r²SCAN predicts that V2CoSn (Immm) has a computed VBM–CBM gap of 0.00 eV.

HSE predicts that Cu2CrGaO4 (P-3m1) (parallel spin alignment) has a computed VBM–CBM gap of 2.77 eV. Measurements on CuGa0.5Cr0.5O2 (alloy, rhombohedral delafossite, R-3m) find an optical gap of 3.2 eV (film, 10 K, UV-Vis transmittance).

r2SCAN+D3(BJ) predicts that ordered GaTe0.375Se0.625 (P3m1) (biaxial ε∥ = +3%, (0001) plane) has a computed VBM–CBM gap of 0.31 eV.

GGA-PBEsol gives WGeO4 (P4/mmm) (pressure: 6 GPa) a computed VBM–CBM gap of 0.00 eV.

HSEsol predicts that Ge3SSe2Te3 (P3m1) has a computed VBM–CBM gap of 0.00 eV.

rVV10 gives C2N2Se (Cmce) (at 2 GPa) a computed VBM–CBM gap of 3.11 eV.

r²SCAN predicts that Cs2Mg2Zn6As3P3 (Fmm2) (Fmm2 site ordering, fraction of unlike pairs = 47%) has a computed VBM–CBM gap of 0.67 eV.

DSH gives SrPtF6 (Fm-3m) (biaxial ε∥ = +1.5%, (001) plane) a computed VBM–CBM gap of 9.26 eV.